- Ga3SbP2 (Imm2): HSE06 mean atomic volume 22.9 Å³ per atom
- NaNbO2 (R3m): r²SCAN mean atomic volume 11.0 Å³ per atom; vs experiment: NaNbO2 (P63/mmc): volume 11.01 Å³/atom (diffraction)
- tetragonal palladium oxide (P42/mmc): HSE06 mean atomic volume 12.4 Å³ per atom; vs experiment: volume 12.23 Å³/atom (diffraction)
- AlSi8As (R3m): r2SCAN+rVV10 mean atomic volume 20.6 Å³ per atom
- VSbO4 (vanadium antimonate) (I41md): r2SCANh mean atomic volume 10.9 Å³ per atom
- Ca4ZnSi7 (P3m1): r²SCAN mean atomic volume 21.2 Å³ per atom
- CaCo2Zn2 (I4/mmm): r²SCAN mean atomic volume 16.6 Å³ per atom
- SiS2 (silicon disulfide) (I-42d): HSE06 mean atomic volume 25.5 Å³ per atom; vs experiment: SiS2 (Ibam): volume 24.96 Å³/atom (diffraction)